DFT results

- N2 Sr1 Zr1 [R-3m, rhombohedral], biaxial ε_∥ = -2.4%, (0001) plane: LDA minimum optical phonon frequency ω_min at the Γ point (imaginary modes negative) 127.9 cm-1
- Co1 Fe2 Pt2 Ru3 [Pmm2, orthorhombic]: PW91 calculated energy gap 0.00 eV
- cryolite-type Na3LuF6: HSE06 calculated direct gap E_g,dir 8.579 eV
- SiGe7 [Pmm2], +2.25% shear strain between [100] and [010]: LDA (remark: without LO-TO splitting) top zone-centre optical mode 397 cm-1
- Cd1 N2 Rb1 Y1 [Ima2, orthorhombic]: PBEsol energy relative to the ordered P-4m2 structure 108.8 meV/atom
- Ag2 Cd1 Pb1 [Pmm2, orthorhombic]: SevenNet-l3i5 (machine-learned potential) volume per atom 22.5 A^3/atom
- Hf1 N2 Nb1 [P4/mmm, tetragonal], +2% uniaxial strain parallel to [100]: TPSS mean density of states in a window of roughly ±0.2 eV centred on E_F 0.430 states/eV per atom
- O2 Pd1 Sr1 [P4/mmm, tetragonal], same cell size and shape as BaPdO2: PBEsol ⟨v_F⟩ 2.262 10⁵ m/s, G_VRH 38.27 GPa, E_Hill 97.90 GPa, elastic modulus C11 198.0 GPa, elastic modulus C12 112.8 GPa, elastic modulus C13 11.71 GPa
- hexagonal cesium chromium trichloride [P6_3/mmc, hexagonal], spins antiparallel between neighbouring (0001) planes: LDA total magnetic moment per atom 0.00 μB/atom
- Sn2STe, sheet, +1% biaxial strain in its plane: PBE minimum optical phonon frequency ω_min at the Γ point (imaginary modes negative) -102.5 cm-1
- titanium orthosilicate [I-4, tetragonal]: PBE (remark: doubtful) conduction-band effective mass 3.68 m_0
- ordered Si0.5Ge0.5O2 [I4_1md, tetragonal], +1% uniaxial strain parallel to [001]: PET-MAD-S 1.6 (machine-learned potential) minimum optical phonon frequency ω_min at the Γ point (imaginary modes negative) 206.4 cm-1
- manganese metasilicate [R-3, rhombohedral]: PBEsol (remark: without LO-TO splitting) top zone-centre optical mode 761 cm-1
- ordered Si0.5Ge0.5 [P-3m1, trigonal], biaxial ε_∥ = -1.2%, (0001) plane: GFN1-xTB (tight binding) (remark: without LO-TO splitting) top zone-centre optical mode 447 cm-1 [measured: Si0.5Ge0.5 (diamond-type random alloy, Fd-3m): highest zone-centre phonon = 490 cm⁻¹ (film, 300 K, Raman scattering)]
- Ir1 Mn2 Pd1 [P4/mmm, tetragonal], same cell size and shape as Mn2CoPd: PBE mean density of states in a window of roughly ±0.2 eV centred on E_F 0.918 states/eV per atom, ⟨v_F⟩ 3.001 10⁵ m/s, spin polarization near the Fermi level 25.86 %, max. atomic spin moment m_s 3.576 μ_B
- rock-salt CdTe [Fm-3m]: PBEsol calculated density 7.380 g/cm^3, average nearest-neighbor distance 3.000 Å, a-axis length 6.000 Å, mean distance between the tellurium site and the 6 closest atoms 3.000 Å [measured: CdTe (cubic, F-43m): density = 5.86 g/cm³]